DFT results

## tetragonal CaBi2O6 in P42/mnm
MACE-MPA-0 (machine-learned potential) results
bulk modulus B_0: 95 GPa

## tetragonal Ge3Si in P-4m2
MACE-MPA-0 (machine-learned potential) results
bulk modulus B_0: 76 GPa

## trigonal In2GaP3 in P3m1
DFT-PBE results
bulk modulus B_0: 63 GPa

## In6AlN7 in C2/m
DFT-PBE results
bulk modulus B_0: 164 GPa

## trigonal Ge3S2Se in P-3m1
AM05 results
bulk modulus B_0: 65 GPa

## monoclinic HfMoO4 in P21
PET-OMat-S (machine-learned potential) results
bulk modulus B_0: 215 GPa

## monoclinic Zn2PbAs in Pm
MACE-MPA-0 (machine-learned potential) results
remark: doubtful
bulk modulus B_0: 48 GPa

## Sn3Si in P-4m2
DFT-r2SCAN results
bulk modulus B_0: 52 GPa

## rhombohedral CaPdBr6 in R-3
PET-MAD-S 1.6 (machine-learned potential) results
bulk modulus B_0: 27 GPa

## orthorhombic TiTaCo3Al3 in Pmm2
EAM (force field) results
remark: doubtful: it relaxed to a cell whose proportions differ from the given one's by over 8%
bulk modulus B_0: 139 GPa

## trigonal InGa3S4 in P3m1
rVV10 results
bulk modulus B_0: 34 GPa

## OsFeSb3As in Pm
SevenNet-l3i5 (machine-learned potential) results
bulk modulus B_0: 112 GPa

## fluorite-type PtGa2
MACE-MPA-0 (machine-learned potential) results
bulk modulus B_0: 90 GPa

## tetragonal Cu8Sb3As in P4mm
SevenNet-l3i5 (machine-learned potential) results
bulk modulus B_0: 90 GPa

## Cs2LiBiCl6 in P4/mmm
PET-OMat-S (machine-learned potential) results
bulk modulus B_0: 17 GPa

## Cu
EAM (force field) results
bulk modulus B_0: 138 GPa
lab value: bulk modulus 139 GPa (fcc, synchrotron powder XRD under pressure)